Calculated properties

* CoAg24P24S23 (space group #1): r²SCAN (remark: the magnetic order is undecided) site magnetic moment (max.) 1.50 μ_B, magnetization 0.01 T, energy of the lowest non-ferromagnetic order relative to the ferromagnetic state -1 meV per magnetic atom
* LiIr4Al3 (space group I4/mmm), (100) surface: r²SCAN E_vac − E_F 4.82 eV
* FeSe2 (space group #1): r²SCAN formation energy from the elements -0.15 eV per atom; vs observed: FeSe2 (Pnnm): formation enthalpy -109 kJ/mol (give or take 0.052, at 298 K)
* Ti5N2 (space group #15): r²SCAN crystal density 4.83 g/cc, decomposition energy (negative if stable) 30 meV per atom, atomization energy per atom 5.92 eV per atom, N(E_F) 0.52 per eV per atom
* Cu2MgSnS4 (space group I-4): r²SCAN formation energy from the elements -0.74 eV per atom
* Ca2Li3SbO6 (space group #70): HSE06 average volume per atom 11.7 Å3/atom
* Ba2Ru3O10 (space group C2/m): r²SCAN site magnetic moment (max.) 1.12 μ_B, magnetization 0.01 T, unsigned degree of spin polarisation at E_F 4 %
* Ir2HfMg (space group #225): r²SCAN crystal density 15.31 g/cc, decomposition energy (negative if stable) -88 meV per atom, atomization energy per atom 6.51 eV per atom, N(E_F) 0.05 per eV per atom
* La3Ge2Si2 (space group #12): r2SCAN, for its lowest face surface energy γ 0.80 J m-2, work function Φ 2.31 eV
* MgSr (space group #221), (110) surface: r2SCAN+rVV10 E_vac − E_F 2.91 eV
* AgLa4O7 (space group #12): HSE06 with spin-orbit coupling where it matters, at 300 K (remark: without spin-orbit coupling) density of states effective mass for electrons m_de with the HSE06 hybrid functional 3.68 m0
* ZrMgN2 (space group #166): r²SCAN incompressibility 190 GPa
* MgAs2 (space group #98): the study of doping limits (r2SCAN, against HSE06's band edges) n-type Fermi-level pinning position below the conduction band edge -0.28 eV, Fermi-level limit for hole doping, measured upward from the top of the valence band 0.13 eV, higher of the two doping limits, each measured into the gap from its band edge 0.13 eV
* ZnBeGe2As4 (space group #121), (102) surface: RPBE CO adsorption energy using the revised PBE functional of Hammer, Hansen and Nørskov -0.58 eV
* Sn7RhFe8La8Ca8O48 (space group #1): r2SCAN+U (remark: the magnetic order is undecided) site magnetic moment (max.) 4.02 μ_B, magnetization 0.01 T, energy of the lowest non-ferromagnetic order relative to the ferromagnetic state -16 meV per magnetic atom
* CdCu2SiSe4 (space group #31): r2SCAN+rVV10, without spin-orbit coupling, over all directions effective mass of electrons 0.13 m0
* chalcopyrite ZnSiAs2: HSE06 with spin-orbit coupling where it matters, at 300 K HSE06 hole DOS mass 0.33 m0
* BaPO3F (space group #14): r²SCAN average volume per atom 15.0 Å3/atom
* W2NaRb3O8 (space group #164), (01-11) surface: band alignment in G0W0 (on r2SCAN's bands) (remark: about 1.7 eV more on a face of like energy) G0W0 ionization potential 7.04 eV, EA (G0W0, most stable surface) -0.68 eV
* Sn12FePb3Te16 (space group #160): r2SCAN+rVV10 incompressibility 37 GPa
* Al18In17BP36 (space group #6): r2SCANh formation energy from the elements -0.55 eV per atom
* BiGdS3 (space group #161): HSE06 calculated band gap 2.38 eV
* Nb3AlC2 (space group P63/mmc): r²SCAN incompressibility 213 GPa
* Aurivillius-phase Ta2Bi2SrO9 (space group #36): r2SCAN+rVV10 calculated band gap 2.94 eV; vs observed: band gap 3.94 eV (photoconductivity)
* IrScO4 (space group #13), neutral missing oxygen atom: r²SCAN total magnetic moment change ΔM upon vacancy formation 0.65 μ_B
* CdBaAsF (space group #129): r²SCAN average volume per atom 23.4 Å3/atom
* Zr4CuO2 (space group Cmcm), (130) surface: r²SCAN E_vac − E_F 3.37 eV
* RhTiAs (space group #62): LDA formation energy from the elements -0.95 eV per atom
* Bi2Pd3Ca (space group #12): r²SCAN G 13 GPa, Young's modulus (Y) 36 GPa
* NbZrO4 (space group #12): r²SCAN crystal density 4.90 g/cc, decomposition energy (negative if stable) 110 meV per atom, atomization energy per atom 7.07 eV per atom
* Ag3SbO4 (space group #91): HSE06 calculated E_g (direct) 1.45 eV, calculated E_gap with SO coupling 1.15 eV, crystal density 7.48 g/cc, decomposition energy (negative if stable) 20 meV per atom
* La4Ba8O11N (space group #25): r²SCAN average volume per atom 19.8 Å3/atom